Calculated properties

PBEsol+DMFT run on TiVCN [I41md] finished: highest long-lived on-site d-electron moment in the paramagnetic (PM) phase = 0.282 μ_B, largest unscreened (instantaneous) d-shell local moment = 1.766 μ_B, quasiparticle mass renormalisation = 1.298
GGA-PBEsol run on Na3LiO2 [P-4m2] (remark: doubtful) finished: hole effective mass (harmonic mean over directions) = 1.459 m_0
PET-OMat-S (machine-learned potential) run on NbTi3Sb2P2 [P3m1], -1.5% uniaxial strain along [0001] finished: wavenumber of the lowest-lying optical phonon at the Brillouin zone centre (negative if imaginary) = 94.76 cm^-1
r2SCAN meta-GGA run on Al3Zn2Sc [P6/mmm] finished: calculated density = 4.159 g/cm3, mean nearest-neighbour (NN) spacing = 2.663 angstrom, lattice parameter a = 5.356 angstrom, cell parameter along the c axis = 4.125 angstrom, mean distance between the zinc site and the 6 closest atoms = 2.578 angstrom
evGW0@PBEsol run on RbScO2 [R-3m] finished: calculated band-gap energy = 2.6 eV
r2SCAN meta-GGA run on AlMoNbTi [P4mm] finished: average DOS within approximately ±0.2 eV of the Fermi level = 0.466 states/eV per atom, average v_F = 2.898 10⁵ m/s
BEEF-vdW run on Rh5Ta3 [Cmmm] finished: heat of formation = -0.5 eV/atom
r2SCAN meta-GGA run on Al2Co3W [P4/mmm], -0.75% biaxial strain in the (001) plane finished: average DOS within approximately ±0.2 eV of the Fermi level = 0.385 states/eV per atom, elastic strain energy = 1.909 meV atom⁻¹, avg. in-plane stress (+ = tension) = -3.388 GPa
BLYP run on HfK2F4BrCl [Cm], at 3 GPa finished: calculated band-gap energy = 4.9 eV
GGA-PBEsol run on D022 NbAl3 [I4/mmm] finished: θ_D^el = 643.0 K
BEEF-vdW run on PtN2O2 [R-3m] finished: V/N = 15 A^3/atom
DFT-LDA run on chalcopyrite magnesium silicon arsenide finished: wavenumber of the lowest-lying optical phonon at the Brillouin zone centre (negative if imaginary) = 72.49 cm^-1
GGA-PBEsol run on IrRu5W2 [Amm2] finished: average DOS within approximately ±0.2 eV of the Fermi level = 0.848 states/eV per atom, VRH shear modulus G = 200.4 GPa, E_Hill = 504.8 GPa, VRH Poisson's ratio = 0.260, speed of sound (longitudinal, polycrystalline) = 6.235 km/s, polycrystalline transverse sound velocity = 3.553 km/s
GGA-PBEsol run on ordered Mg0.5Cd0.5O [R3m], +1.2% biaxial strain in the (0001) plane finished: calculated band-gap energy = 0.7 eV
rev-vdW-DF2 run on Ni3Ti2 [C2/m] (remark: doubtful: it includes the strain energy of another functional's geometry) finished: heat of formation = -0.4 eV/atom
HSE06 hybrid DFT run on AlGa2NP2 [I-4m2], +3% uniaxial strain along [001] finished: calculated band-gap energy = 1.3 eV
r2SCAN meta-GGA run on Si3Ge2Sn [I-4m2] finished: hole effective mass (harmonic mean over directions) = 0.141 m_0
GGA-PBEsol run on KHCl2 [I4/mcm] (remark: without LO-TO splitting) finished: highest phonon wavenumber at q = 0 (without LO–TO splitting) = 1046 cm^-1
r2SCAN meta-GGA run on MnScAgCl6 [P312], on the lattice of KScMnCl6 finished: total magnetic moment per atom = 0.6 μB per atom
r2SCAN meta-GGA run on HfNbN2 [P-6m2], 1 + 1 superlattice finished: calculated density = 11.19 g/cm3, mean nearest-neighbour (NN) spacing = 2.226 angstrom, lattice parameter a = 3.039 angstrom, cell parameter along the c axis = 5.555 angstrom, mean Nb–neighbor distance (6 nearest neighbors) = 2.215 angstrom, mean Hf–neighbor distance (6 nearest neighbors) = 2.261 angstrom
GGA-PBEsol run on Ga4Mn [Pnnm] (remark: not the ground state) finished: average DOS within approximately ±0.2 eV of the Fermi level = 0.457 states/eV per atom, spin polarization near E_F = -8.77 %, largest atomic spin magnetic moment = 3.295 μ_B [observed: Ga4Mn (cubic PtHg4 type, Im-3m): ordered moment 0.8 μB (for Mn, 1.5 K, neutron powder diffraction)]
PET-OMAD-S (machine-learned potential) run on Nb3TaCN [Imm2] finished: VRH shear modulus G = 77.70 GPa, E_Hill = 207.6 GPa, VRH Poisson's ratio = 0.336, speed of sound (longitudinal, polycrystalline) = 5.656 km/s, polycrystalline transverse sound velocity = 2.810 km/s, θ_D^el = 392.8 K
r2SCAN meta-GGA run on wurtzite cadmium selenide, -0.75% uniaxial strain along [11-20] finished: elastic strain energy = 0.214 meV atom⁻¹, σ_uniaxial (tensile > 0) = -0.318 GPa
DFT-LDA run on Tl2Ga2In3P7 [R3m] (remark: doubtful: it includes the strain energy of another functional's geometry) finished: heat of formation = -0.1 eV/atom
r2SCAN meta-GGA run on NbSi [Cmcm] finished: heat of formation = -0.6 eV/atom
r2SCAN meta-GGA run on Bi4Zr4Ag3Zn [I4mm] finished: wavenumber of the lowest-lying optical phonon at the Brillouin zone centre (negative if imaginary) = 56.35 cm^-1
r2SCAN meta-GGA run on Cu3AsSe4 [I-42m], +1.6% uniaxial strain along [001] finished: lattice parameter a = 5.532 angstrom, cell parameter along the c axis = 11.23 angstrom, calculated density = 5.618 g/cm3, mean nearest-neighbour (NN) spacing = 2.396 angstrom, minimum distance from Cu to its nearest neighbors = 2.384 angstrom, longest Cu–X distance (X = first-shell neighbor) = 2.404 angstrom [observed: unstrained Cu3AsSe4 (I-42m): density 5.61 g/cm³; unstrained Cu3AsSe4 (tetragonal, sphalerite-like, I-42m): a = 5.57, c = 10.957 Å]
HISS run on InAg6 [C2/m] finished: V/N = 18 A^3/atom
PBEsol+SOC run on eta-Sn4Au [Ccce] finished: average DOS within approximately ±0.2 eV of the Fermi level = 0.452 states/eV per atom
r2SCAN meta-GGA run on CdScRbBr6 [P312] (remark: without LO-TO splitting) finished: highest phonon wavenumber at q = 0 (without LO–TO splitting) = 251 cm^-1
GGA-PBEsol run on TlBa2KI6 [R3] finished: heat of formation = -1.6 eV/atom
LDA+SOC run on Te4As3PI4 [P3m1] (remark: doubtful: it includes the strain energy of another functional's geometry) finished: heat of formation = -0.2 eV/atom